Calculated properties

MoReSi3 [I4mm] by r2SCAN -> volume 13.2 Å³/atom
Hg2 Mg1 [R3m] by vdW-DF-cx -> volume 22.1 Å³/atom [experiment: Hg2 Mg1 (I4/mmm): volume = 21.60 Å³/atom (diffraction)]
Ca3 Ge1 Si1 Sr1 [P2$_1$/m] by HSE06 -> volume 29.3 Å³/atom
Ca2 F6 Pb1 [Pnma] by r2SCAN+rVV10 -> volume 13.2 Å³/atom
C2 In1 S2 Ta3 [P6$_3$/mmc] by r2SCAN -> volume 15.5 Å³/atom
BOYS [R$\bar{3}$] by HSE06 -> volume 13.2 Å³/atom
Ag24 K1 Pd11 [Cm] by r2SCAN -> volume 16.8 Å³/atom
Au2 Ca5 Tl4 [Pbam] by r2SCAN -> volume 26.7 Å³/atom